r2SCAN+rVV10 run on Y₈Sb₃Te₄S (R-3m) finished: mean atomic volume = 28.3 Å³/atom
r2SCAN+U run on CuMn₂(PO₄)₃ (P-1) finished: mean atomic volume = 11.6 Å³/atom
r2SCAN+rVV10 run on Cs₂PaNpSe₄ (P2/m) finished: mean atomic volume = 33.0 Å³/atom
r²SCAN run on Mg₂Pd₆B (P4/mmm) finished: mean atomic volume = 14.7 Å³/atom
r2SCAN+rVV10 run on PtI₃Br (Cc) finished: mean atomic volume = 32.9 Å³/atom
r²SCAN run on K₂Li₄UO₆ (P-3m1) finished: mean atomic volume = 13.6 Å³/atom [lab value: volume 13.64 Å³/atom (diffraction)]
r²SCAN run on Pr₂Co₁₅Ga₂ (R-3m) finished: mean atomic volume = 13.3 Å³/atom
r2SCAN+rVV10 run on C2H8CdCl2N4S2 (Pmn21) finished: mean atomic volume = 12.4 Å³/atom [lab value: volume 13.00 Å³/atom (293 K, diffraction)]
r2SCAN+rVV10 run on Ba₈Sb₅H (I-4) finished: mean atomic volume = 40.0 Å³/atom
r²SCAN run on Sr₃Au₃Si (C2/m) finished: mean atomic volume = 27.6 Å³/atom
r²SCAN run on Sc₇In₃ (Immm) finished: mean atomic volume = 23.2 Å³/atom
r²SCAN run on SrMgPd (Pnma) finished: mean atomic volume = 24.9 Å³/atom